At the HSE06 level, Zr₂AgZn [P4/mmm, tetragonal] shows a bulk modulus B of 105 GPa.
According to PET-OMAD-S (machine-learned potential), Ga₇P₄Sb₃ [R3m, rhombohedral] has a bulk modulus B of 63 GPa.
At the r²SCAN level, trititanium aluminide [Pmmn, orthorhombic] shows a bulk modulus B of 123 GPa. Experiment gives Ti3Al (P63/mmc) a bulk modulus of 113 GPa.
At the PET-OMat-S (machine-learned potential) level, ordered In₀.₂Ga₀.₈As [R3m, rhombohedral] shows a bulk modulus B of 56 GPa.
According to PET-OMat-S (machine-learned potential), Sc₃Rh₃FeCo₂Cd₃ [Imm2, orthorhombic] has a bulk modulus B of 121 GPa.
At the SevenNet-0 (machine-learned potential) level, ordered Zr₀.₇₅Hf₀.₂₅N [Pmm2, orthorhombic] shows a bulk modulus B of 251 GPa.
At the PBEsol level, CsRb₂GaF₆ [P-1, triclinic] shows a bulk modulus B of 32 GPa.
At the PET-OMAD-S (machine-learned potential) level, Sr₂PtZn [Amm2, orthorhombic] shows a bulk modulus B of 38 GPa.